Computed values

| Formula | Space group | System | Method | Mean atomic volume [Å^3/atom] | observed |
|---|---|---|---|---|---|
| YMo2N5 | C2/c | - | r2SCAN+rVV10 | 10.7 | - |
| Ag2Cd5SnO8 | I4/mmm | - | DFT-r2SCAN | 13.1 | - |
| MnFe$_2$Pd | P4/mmm | - | DFT-r2SCAN | 13.3 | - |
| spinel Cu2GeO4 | I41/amd | - | r2SCAN+U | 10.2 | - |
| Pt$_2$TiGe | Pmmn | - | DFT-r2SCAN | 16.9 | - |
| Ru3O4 | P2/m | - | DFT-r2SCAN | 10.9 | - |
| Na3Li3Cu4CoF21 | P1 | - | r2SCAN+U | 12.6 | - |
| MgSnO | Pmmm | - | r2SCAN+rVV10 | 15.3 | - |
| Al2O3 | C2/m | - | DFT-r2SCAN | 8.8 | volume = 9.37 Å³/atom (diffraction) |
| GaNbO$_3$ | P2$_1$/c | - | DFT-r2SCAN | 13.2 | - |
| SrLa$_2$Re$_4$O$_{12}$ | Pm | - | DFT-HSE06 | 12.9 | - |
| Ni$_2$Sb$_2$Se$_5$ | Cm | - | r2SCAN+rVV10 | 22.1 | - |
| LaCrNbO$_7$ | P2$_1$/c | non-spin-polarized | r2SCAN+rVV10 | 15.2 | - |
| Ta$_6$PdC$_5$ | P6$_3$/mmc | - | DFT-r2SCAN | 12.2 | - |
| ScInN | P3m1 | - | DFT-r2SCAN | 16.8 | - |
| RuCu3Si3 | P21/m | - | DFT-r2SCAN | 13.2 | - |
| BiGeSe$_3$ | R$\bar{3}$ | non-spin-polarized | r2SCAN+rVV10 | 27.8 | - |
| BaMn$_4$F$_{11}$ | P2$_1$ | - | DFT-r2SCAN | 13.9 | - |
| CuFeO$_2$ (cuprous ferrite) | Pc | - | r2SCAN+U | 13.8 | CuFeO2 (R-3m): volume = 11.41 Å³/atom (diffraction) |
| YMgFe$_2$ | R3m | - | DFT-r2SCAN | 19.3 | - |
| WNiP2 | P21/m | no spin | r2SCAN+rVV10 | 13.4 | - |
| BNO4 | Pbcm | - | r2SCAN+rVV10 | 10.4 | - |
| La$_3$TiO$_6$ | Cmc2$_1$ | - | r2SCAN+U | 16.1 | - |
| Bi$_3$InO$_6$ | R$\bar{3}$ | - | DFT-r2SCAN | 16.6 | - |
| Be$_3$(BO$_3$)$_2$ | R$\bar{3}$c | - | DFT-r2SCAN | 8.2 | - |
| LiMnFeO$_3$ | Cm | - | r2SCAN+U | 11.7 | - |
| Ta$_2$PdSe$_6$ | C2/m | - | rev-vdW-DF2 | 22.2 | - |
| Pd$_3$Hg$_5$Te | Pnma | - | r2SCAN+rVV10 | 21.4 | - |
| BaSiAs2S6 | C2 | no spin | DFT-r2SCAN | 29.1 | - |
| AlZrMoS$_5$ | R3m | - | r2SCAN+rVV10 | 19.6 | - |
| Sr$_2$Bi$_2$NiMnGe$_2$O$_{12}$ | Cc | - | DFT-r2SCAN | 11.5 | - |
| RhInSb$_2$ | P2$_1$/c | - | r2SCAN+rVV10 | 23.9 | - |